Calculated properties

## tetragonal Gd2Fe2O3Se2 (#139)
DFT-PBEsol results
density: 7.638 g/cm³
⟨d_NN⟩: 2.236 angstrom
unit-cell parameter a: 3.881 angstrom
c: 18.25 angstrom
mean Gd-site bond distance (CN = 4): 2.256 angstrom

## tetragonal TaAg (#123)
hybrid DFT (HSE06) results
average DOS within approximately ±0.2 eV of the Fermi level: 0.571 states/eV per atom
mean Fermi velocity ⟨v_F⟩: 7.596 10⁵ m/s

## tetragonal Ba2HFBr2 (#115)
DFT (r2SCAN) results
m_h* (harmonic average over directions): 1.935 m₀

## HfAg (P4/nmm)
DFT (LDA) results
average DOS within approximately ±0.2 eV of the Fermi level: 0.522 states/eV per atom
mean Fermi velocity ⟨v_F⟩: 5.109 10⁵ m/s

## wurtzite ZnS, biaxially strained by +1.5% in the (11-20) plane
Stillinger-Weber (force field) results
remark: without LO-TO splitting
ω_max(Γ): 468 1/cm
measured: unstrained ZnS (F-43m): highest zone-centre phonon 277 cm⁻¹ (Raman scattering at room temperature)

## CoVRhSe4 (Cm)
DFT-PBEsol results
net magnetic moment μ: 0.1 Bohr magnetons per atom

## trigonal Hf2NbSe2Te4 (#156)
revTPSS results
remark: doubtful: it includes the strain energy of another functional's geometry
E_f: -0.9 eV per atom

## rhombohedral BaAgZn2 (#166)
HISS results
V/N: 27 Å³/atom

## AlB4N5 (I-4m2)
TASK results
remark: doubtful
m_h* (harmonic average over directions): 0.947 m₀

## LiNbO3-type ZnTiO3 (#161)
hybrid DFT (HSE06) results
computed band-gap energy: 4.6 eV
measured: ZnTiO3 (R-3): band gap 3.06 eV

## tetragonal Be4CdTe5 (#119)
PET-OMat-S+D3(BJ) (machine-learned potential) results
remark: without LO-TO splitting
ω_max(Γ): 528 1/cm

## tetragonal Au2InGaTe4 (#121)
hybrid DFT (HSE06) results
E_f: -0.3 eV per atom

## C10H7I2NO3S (P-1)
SevenNet-0+D3(BJ) (machine-learned potential) results
remark: doubtful: it relaxed to a cell whose proportions differ from the given one's by over 8%
lowest optical-branch frequency at the BZ center (negative for an imaginary mode): 17.84 1/cm

## triclinic C10H10F2CdN6O2 (#2)
rVV10 results
density: 2.213 g/cm³
⟨d_NN⟩: 1.260 angstrom
unit-cell parameter a: 3.508 angstrom
b lattice parameter: 6.181 angstrom
c: 13.91 angstrom
mean F-site bond distance (CN = 6): 2.500 angstrom

## TaRh (P4/mmm)
WC results
remark: doubtful: it includes the strain energy of another functional's geometry
E_f: -0.5 eV per atom

## orthorhombic CFN (#44)
r2SCAN+D3(BJ) results
remark: doubtful
m_h* (harmonic average over directions): 4.096 m₀

## trigonal Al2B2P3Sb (#156)
DFT (LDA) results
average DOS within approximately ±0.2 eV of the Fermi level: 0.183 states/eV per atom

## rhombohedral Pd4Tl3 (#148)
hybrid DFT (HSE06) results
V/N: 19 Å³/atom

## cubic Au (#229)
hybrid DFT (HSE06) results
computed band-gap energy: 0.0 eV
measured: Au (phase not stated): band gap 0 eV (a metal, no gap)

## monoclinic SrGaTaSe5 (#15)
DFT (LDA) results
remark: doubtful: it includes the strain energy of another functional's geometry
E_f: -0.9 eV per atom

## tetragonal Cr5Ge3 (#140)
DFT-PBEsol results
V/N: 12 Å³/atom

## tetragonal BeCdSi2As4 (#82)
DFT (LDA) results
CBM effective mass: 0.24 m₀

## orthorhombic MgIrRuMnC (#47)
r2SCAN+rVV10 results
remark: not the ground state
V/N: 13 Å³/atom

## MnV5Cr2 (I4/mmm), on the lattice of TiV5Cr2
DFT-PBEsol results
average DOS within approximately ±0.2 eV of the Fermi level: 1.144 states/eV per atom
E_VRH: 116.9 GPa
C11: 310.1 GPa
C12: 116.2 GPa
C13: 113.3 GPa
C33: 311.8 GPa